Calculated properties

Compound & Space group & Case & Theory & Remark & Result & measured \\
\hline
rhombohedral BiSbSe2Te & R3m & - & PBE+D3(BJ) & - & K0 40 GPa & BiSbSe2Te (alloy, R-3m): bulk modulus = 46.5 GPa (high-pressure X-ray diffraction) \\
orthorhombic sodium hydroxide & Pbcm & (010) plane strained biaxially by +1.5% & DFT (LDA) & doubtful: it relaxed to a cell whose proportions differ from the given one's by over 8% & electron effective mass m* 0.42 m0 & - \\
R8 germanium & - & - & MACE-MPA-0 (machine-learned potential) & - & ΔE relative to the 2H diamond structure 135.9 meV atom⁻¹ & - \\
orthorhombic Ge4SSe3 & Pmmm & - & DFT-PBEsol & doubtful: it includes the strain energy of another functional's geometry & ΔEf -0.25 eV per atom & - \\
tetragonal Hf2RuNi & P4/mmm & +2% biaxial (001) strain at constant perpendicular cell length & DFT-PBE & doubtful & elastic strain energy 16.68 meV atom⁻¹ & - \\
FeCoPtNi & Pmmm & +1.5% biaxial strain in the (001) plane & DFT-PBE & - & density of states N(E) averaged over approximately EF ± 0.2 eV 0.771 states/eV per atom; Fermi velocity averaged over the Fermi surface 3.299 10⁵ m/s; spin polarization P close to the Fermi level -58.56 %; max. atomic spin moment ms 2.993 Bohr magnetons; elastic strain energy 4.806 meV atom⁻¹; mean in-plane stress σ∥ (positive = tensile) 4.377 GPa & - \\
tetragonal SnGeO4 & I41md & - & revPBE+D3 & - & computed band gap 0.36 eV & - \\
hexagonal boron phosphide & P-6m2 & - & DFT (LDA) & - & density of states N(E) averaged over approximately EF ± 0.2 eV 0.300 states/eV per atom; Fermi velocity averaged over the Fermi surface 15.04 10⁵ m/s & - \\
rhombohedral Pb3Si4C3Ge4 & R3m & - & rVV10 & - & density of states N(E) averaged over approximately EF ± 0.4 eV 0.308 states/eV per atom & - \\
orthorhombic Ca2ZrTiO6 & Amm2 & - & SevenNet-l3i5+D3(BJ) (machine-learned potential) & - & lowest optical phonon frequency at Γ (imaginary shown as negative) -64.69 cm-1 & - \\
trigonal GeIn2Sb2Te7 & P3m1 & - & rev-vdW-DF2 & - & ΔEf -0.17 eV per atom & - \\
Nb6PbSn & Pm-3 & - & PET-OMAD-S (machine-learned potential) & - & lowest optical phonon frequency at Γ (imaginary shown as negative) 74.35 cm-1 & - \\
monoclinic YScTa2O8 & P2 & (001) plane strained biaxially by +0.8% & DFT-PBEsol & - & elastic strain energy 1.043 meV atom⁻¹; mean in-plane stress σ∥ (positive = tensile) 2.015 GPa & - \\
c-sodium thioantimonate & - & under 0.5 GPa pressure & DFT (r2SCAN) & - & direction-averaged hole mass mh (harmonic mean) 0.966 m0; Tm 919.6 K & Na3SbS4 (I-43m) at ambient pressure: melting point = 894 K (DSC) \\
trigonal WSiC2 & P3m1 & - & DFT (r2SCAN) & - & mean atomic volume 11.5 Å³ per atom & - \\
trigonal HgZnS2 & P3m1 & under uniaxial strain of +1.5% in the [11-20] direction & HSE06@PBE & - & computed min. direct gap 1.428 eV & - \\
monoclinic Sc3AlN4 & C2/m & - & DFT-PBEsol & - & shortest Sc–neighbor distance in the first coordination shell 2.186 Å; maximum first-shell Sc–neighbour separation r_max 2.243 Å & - \\
rhombohedral Al4InN5 & R-3m & - & DFT-PBEsol & - & electron effective mass m* 0.48 m0 & - \\
In6TeS2Se3 & - & nanosheet & WC & doubtful & electron affinity χ 4.19 eV & - \\
rhombohedral La2GeI2 & R-3m & - & rev-vdW-DF2 & - & computed band gap 0.36 eV & - \\
monoclinic NbPtSe4 & C2/m & - & PET-MAD-S 1.6 (machine-learned potential) & doubtful: it includes the strain energy of another functional's geometry & ΔEf -0.57 eV per atom & - \\
Fe7Pt8Ni & Cmmm & -2% biaxial strain in the (001) plane & EAM (force field) & - & elastic strain energy 9.034 meV atom⁻¹; mean in-plane stress σ∥ (positive = tensile) -5.566 GPa & - \\
trigonal Ga2BAs3 & P3m1 & under 0.5 GPa pressure & DFT-PBE & - & mean atomic volume 20.3 Å³ per atom & - \\
trigonal NbMoSSe3 & P3m1 & - & DFT-PBEsol & doubtful: it includes the strain energy of another functional's geometry & ΔEf -0.83 eV per atom & - \\